Simulation summary

Q: What does r²SCAN give for the Br4F2NbRb2(110) surface (space group No. 12) (11.9 Å film) (remark: doubtful: a missing or small moment may come from starting with too little spin, or none)?
A: The average DOS within approximately ±0.2 eV of the Fermi level is 0.550 states/eV per atom.

Q: What does GGA-PBEsol give for a (001) surface slab of Co7Ti2 (about 12 Å thick, with Cu for the outermost Co)?
A: The workfunction is 4.98 eV.

Q: What does PET-OMat-S+D3(BJ) (machine-learned potential) give for I on the Se site (next to 3 Hf) in Hf2S4Se2Zr (space group No. 156) (1 in 8)?
A: The substitution energy E_sub is 0.11 eV.

Task: estimate the MACE-MPA-0 (machine-learned potential) result for a neutral Hf-on-Cu antisite in MgHfCuZn (space group F-43m) (32-atom cell, from the pure elements).
Answer: energy of formation 1.91 eV

Task: estimate the r²SCAN result for the BrHSSr(11-20) surface (space group No. 186) (9.3 Å film).
Answer: E_vac − E_CBM 1.97 eV

Q: What does GGA-PBEsol give for Co4Cu5Ni4Ru (space group No. 6)?
A: The formation energy from the elements is 0.09 eV/atom.

Q: What does GGA-PBEsol give for Bi3In4SbSn4 (space group No. 215) (remark: doubtful)?
A: The average DOS within approximately ±0.4 eV of the Fermi level is 0.313 states/eV per atom.

Q: What does DFT-LDA give for Ga substituting for S (site 3 of 8) in AsS2 (space group P21) (1 in 16) (remark: doubtful: it includes the strain energy of another functional's geometry)?
A: The substitution energy E_sub is 0.75 eV.

Task: estimate the HSE result for the (110) surface of LaYInGa (space group F-43m) (7.9 Å film) (remark: doubtful: it includes the strain energy of another functional's geometry).
Answer: E_surf 0.97 J m-2

Q: What does HSE give for P on the N site in N2SZr2 (space group No. 164) (1 in 12)?
A: The calculated largest spacing between adjacent energy levels near the Fermi level is 0.875 eV and the calculated gap between the highest occupied and lowest unoccupied levels is 0.875 eV.
In the lab, N2SZr2 (P63/mmc) shows an optical gap of 2.9 eV (film, nanostructure, 99 nm, ellipsometry).

Task: estimate the GGA-PBEsol result for AgAuCa6 (space group No. 139).
Answer: formation energy from the elements -0.27 eV/atom

Q: What does GGA-PBEsol give for Bi4SY5 (space group No. 87)?
A: The elastic stiffness constant C33 is 154.7 GPa, the elastic stiffness constant C44 is 22.67 GPa, the Poisson's ratio from the Hill-averaged bulk and shear moduli is 0.260, the longitudinal acoustic velocity (polycrystalline average) is 3.842 km/s, the polycrystalline shear wave velocity is 2.188 km/s and the θ_D from elastic constants is 237.4 K.